Computed values

Formula  Space group  Case  Theory  Result  experimental value
rock-salt titanium mononitride (001)  Fm-3m  10.5 Å film  DFT-LDA  electronic density of states near the Fermi level (within about 0.2 eV) 0.396 states/eV per atom  -
GeSc2SeTe3  Imm2  -  PET-MAD-S 1.6 (machine-learned potential)  heat of formation -1.03 eV/atom  -
SiSn  Ama2  -  GGA-PBEsol  electronic density of states near the Fermi level (within about 0.4 eV) 0.400 states/eV per atom  -
magnesium metatitanate (MgTiO3)  -  (0001) slab, about 9 Å thick, with Si for the outermost Ti  GGA-PBE  electron affinity (EA) 3.78 eV  -
ilmenite sodium metaantimonate (11-20)  -  10.7 Å film  DFT-LDA  electron affinity (EA) 5.23 eV  -
rutile SnO2  P42/mnm  (100) surface, 9.7 Å film  r²SCAN  electron affinity (EA) 6.48 eV  SnO2 (P42/mnm): electron affinity 4.8 eV
ThRu2B2  Fddd  neutral thorium vacancy, 30-atom cell, from the pure elements  GGA-PBEsol  formation enthalpy 4.60 eV  -
Ga3AsSb2  P3m1  selenium atom occupying an antimony lattice site (site 2 of 2), 1 in 8  GGA-PBEsol  energy of substitution -0.18 eV  -
Cd3ZnS2Se2  Cmm2  -  MACE-MPA-0+D3(BJ) (machine-learned potential)  heat of formation -0.66 eV/atom  -
Ca2HfRuO6  I4/m  -  GGA-PBEsol  cell volume per atom 12.0 A^3/atom  -
NaNCO  R3m  magnesium atom occupying a sodium lattice site, 25% Mg  r²SCAN  lattice constant a 3.519 angstrom; lattice constant c 14.34 angstrom; average of the 6 shortest interatomic distances from the doping site 2.165 angstrom; volumetric strain based on volume per atom -7.090 %  -
Li4Ag2BiSb  P-4m2  -  r²SCAN  excess enthalpy over a mechanical mixture of F-43m Li2AgBi and F-43m Li2AgSb 1.875 meV per atom  -
α-elemental tin  -  -  MACE-MPA-0 (machine-learned potential)  cell volume per atom 35.8 A^3/atom  volume 34.19 Å³/atom (diffraction)
Fe2Co3Ni3  P-4m2  -  GGA-PBEsol  heat of formation -0.04 eV/atom  -
TiCrN2  P4/mmm  -  GGA-PBEsol  lattice constant a 2.940 angstrom; lattice constant c 4.132 angstrom; density 5.944 g/cc; average distance from each atom to its closest neighbor 2.066 angstrom; minimum distance between any two atoms 2.066 angstrom  -
VWN2  Imm2  -  DFT-LDA  electronic density of states near the Fermi level (within about 0.4 eV) 0.477 states/eV per atom  -